Computed values

| compound | symmetry | theory | result | experimental value |
|---|---|---|---|---|
| perovskite-type NdRh3B | - | r²SCAN | formation energy -0.75 eV/atom | - |
| YNiGa | Pnma | r²SCAN | share of sunlight that a flat surface absorbs 41 %; plasmonic quality −ε1/ε2 at 633 nm 0.18; reflectance at 633 nm 57 %; share of daylight that a film 10 nm thick passes 30 % | - |
| LiAsP2O7 | P2_1 | r²SCAN | electronic permittivity by r2SCAN 2.73 | - |
| BaHf(BO3)2 | R-3 | r²SCAN+rVV10 | static dielectric constant 12.7 | - |
| half-Heusler LuNiSb | F-43m | r²SCAN | mean lattice thermal conductivity with one isotope of each element at 300 K by the Boltzmann equation in r2SCAN 11.50 W/(m K); share of the heat-carrying phonons' scattering that is by four-phonon collisions at 300 K by the Boltzmann equation in r2SCAN 6 %; rise in the lattice thermal conductivity in r2SCAN at 300 K with one isotope of each element 2.0 % | - |
| Zn2(Se2O4)(SeO3) | Cm | r²SCAN+rVV10 | formation energy -1.02 eV/atom | - |
| SnGe2N4 | Fd-3m | G₀W₀@r²SCAN | least direct gap by G0W0 from r2SCAN 2.88 eV; excess of the least direct gap over the band gap by G0W0 from r2SCAN 0.13 eV | - |
| AlSb | F-43m | r²SCAN+rVV10 | volume 29.2 Å³/atom | volume = 28.86 Å³/atom (diffraction) |